Simulation summary

Within DFT-LDA, a neutral tin vacancy defect in MgSnN2 (magnesium tin nitride) [No. 187] (periodic cell with 32 atoms) (remark: doubtful) is found to have a density of states within about 0.4 eV of the Fermi level of 0.551 states/eV per atom.
Within HSE06@PBE, the (110) surface of LiF [Fm-3m] (21.3 Å film) is found to have a computed band gap of 8.06 eV. Experimentally, bulk LiF (Fm-3m) has a band gap of 13.6 eV (direct, at zone centre).
An ultrathin sheet of alpha-germanium monosulfide (2-layer-thick film) was studied in r²SCAN, where its computed smallest direct gap equals 1.700 eV. Measurements on bulk GeS (Pnma) find a smallest direct gap of 1.7 eV (single crystal, 20 K, photoreflectance).
PrFe2GaSb [No. 107] was studied in DFT-LDA (remark: doubtful), where its lattice constant a equals 4.147 Å, its lattice constant c equals 10.24 Å, its density equals 8.372 g/cm³, its mean distance to the nearest neighbour equals 2.510 Å and its shortest distance between two atoms equals 2.328 Å.
Within MACE-MPA-0 (machine-learned potential), K substituting for Ba in Ba3P [P-31m] (1 in 18) is found to have a substitution energy of 0.46 eV.
NbV [No. 221] was studied in MS2, where its density of states within about 0.4 eV of the Fermi level equals 1.601 states/eV per atom, its Drude plasma energy (mean over directions) equals 8.184 eV and its resistivity times mean free path, ρλ (mean over directions) equals 3.704 10⁻¹⁶ Ω m².
HfWCN [No. 157] was studied in r²SCAN, where its volume equals 11.2 Å³ per atom.
In6As5P [No. 8] was studied in PBEsol+D3, where its computed band gap equals 0.00 eV.
Within GGA-PBEsol, ScInAl2O6 [No. 8] (remark: doubtful) is found to have a hole mass (harmonic mean over directions) of 3.485 m_e.
Within HSE, the (100) surface of SiC [C2/m] (5.0 Å film) (remark: doubtful) is found to have a work function of 4.58 eV. As measured, SiC (phase not stated) has a work function of 4.4 eV.
Within GFN1-xTB (tight binding), W2TiMoSe8 [No. 25] (remark: doubtful: it relaxed to a cell whose proportions differ from the given one's by over 8%) is found to have a volume of 19.0 Å³ per atom.
Within PET-OMat-S (machine-learned potential), a neutral gallium-on-manganese antisite defect in MnGa2Se4 (manganese gallium selenide) [No. 121] (28-atom supercell, referenced to the pure elements) is found to have a defect formation energy of -0.06 eV.
Within MACE-MPA-0 (machine-learned potential), Te substituting for Sb in In2AlAs2Sb [P3m1] (under -1.6% of biaxial strain in the (0001) plane (on the ordered crystal's own axes), 1 in 4) is found to have a substitution energy of -0.51 eV.
A neutral nitrogen vacancy defect in inverse perovskite Sc3AlN (40-atom supercell, referenced to the pure elements) was studied in MACE-MPA-0 (machine-learned potential), where its defect formation energy equals 4.63 eV.
Within PET-OMat-S (machine-learned potential), the (100) surface of HfTi3 [Imm2] (4.5 Å film) is found to have a surface energy of 1.70 J/m².
The (100) surface plane of GaAl2 [No. 12] (14.0-Å-thick slab) was studied in GGA-PBEsol (remark: doubtful), where its density of states within about 0.2 eV of the Fermi level equals 0.367 states/eV per atom.
TiPd2PtSi3Ge [Pm] was studied in PET-OMAD-S (machine-learned potential), where its shear modulus (Hill average) equals 45.79 GPa, its Young's modulus (Hill average) equals 124.4 GPa and its highest zone-centre vibration of the computed cell equals 389.7 cm⁻¹.
The (11-20) surface plane of InGaZnO4 (IGZO) [No. 160] (6.6-Å-thick slab) was studied in GGA-PBEsol, where its electron affinity equals 4.79 eV.
Within r²SCAN, TiAlGa2O6 [No. 146] (remark: doubtful: it includes the strain energy of another functional's geometry) is found to have an energy of mixing from TiAl3O6 and TiGa3O6 in the R3 structure of 2.459 meV/atom.
A neutral nitrogen vacancy defect (next to 3 Ge and 1 Mg) in MgGeN2 (magnesium germanium nitride) [No. 156] (36-atom supercell, referenced to the pure elements) was studied in r2SCAN+D3(BJ) (remark: doubtful: it includes the strain energy of another functional's geometry), where its defect formation energy equals 3.13 eV.
Within GGA-PBEsol, the (111) surface plane of L12 AuCu3 [No. 221] (6.4-Å-thick slab) is found to have a surface energy of 1.45 J/m².
Neutral fluorine at an interstitial site in Zr3Se4Te2 [No. 156] (periodic cell with 36 atoms) was studied in rVV10, where its largest shift of a host atom equals 0.473 Å.
Within GGA-PBE, an ultrathin sheet of GeSb2Te4 (GST124) (remark: doubtful) is found to have an ionization potential of 5.13 eV.
Within rev-vdW-DF2, a sheet of Ta2PdSe6 [C2/m] (1 layer) is found to have a computed band gap of 0.00 eV. As measured, bulk Ta2PdSe6 (C2/m) has a band gap of 0 eV (a metal, no gap).
PtNiGeSi [No. 11] was studied in PET-OMat-S (machine-learned potential), where its lowest optical phonon at the zone centre (negative if imaginary) equals 81.12 cm⁻¹.
Within DFT-LDA, cobalt at the gallium position in ordered Sc0.75Ga0.25N [No. 166] (1-in-4 replacement) (remark: doubtful: it includes the strain energy of another functional's geometry) is found to have a substitution energy of 0.65 eV.
Within r²SCAN, the (010) surface plane of BeZn2S2Se [No. 44] (5.6-Å-thick slab) is found to have a surface energy of 0.62 J/m².
The (0001) surface plane of Mg3Au [No. 194] (17.0-Å-thick slab) was studied in PET-MAD-S 1.6 (machine-learned potential), where its surface energy equals 0.95 J/m².
A gold substitutional in face-centered cubic magnesium (1-in-27 replacement) was studied in PET-OMAD-S (machine-learned potential), where its substitution energy equals -1.11 eV.
The (100) surface of La4N2Se3 [Pnnm] (7.2 Å film) was studied in GGA-PBEsol, where its electron affinity equals 3.64 eV.
An ultrathin sheet of Bi2Se3 (bismuth(III) selenide) was studied in GGA-PBEsol, where its lattice constant a equals 4.111 Å, its mean distance to the nearest neighbour equals 2.885 Å, its height between the outermost atoms equals 6.977 Å and its mean distance from Bi to its 6 nearest neighbours equals 2.949 Å.
In2V2O3S3 [No. 5] was studied in r²SCAN (remark: doubtful: it includes the strain energy of another functional's geometry), where its energy of formation equals -1.49 eV per atom.